HSEsol run on orthorhombic LaYO3 (Pnma) finished: volume = 14.8 Å³ per atom
DFT (r2SCAN) run on HfZr2N4 (hafnium zirconium nitride) (Pnma) finished: volume = 11.7 Å³ per atom
DFT (r2SCAN) run on Hf6PtAl2 intermetallic (P-62m) finished: volume = 20.1 Å³ per atom
DFT (r2SCAN) run on TiOF (P4_2/m) finished: volume = 11.4 Å³ per atom
DFT (r2SCAN) run on BaPbSi2O6 (P2_1) finished: volume = 15.8 Å³ per atom [measured: BaPbSi2O6 (Cmcm): volume 15.51 Å³/atom (296 K, diffraction)]
hybrid DFT (HSE06) run on zincblende MgS finished: volume = 22.7 Å³ per atom [measured: MgS (Fm-3m): volume 17.61 Å³/atom (diffraction)]
r²SCANh run on LuWO4 (P2/c) finished: volume = 11.7 Å³ per atom
DFT (r2SCAN) run on HfBi intermetallic (Cmcm) finished: volume = 24.6 Å³ per atom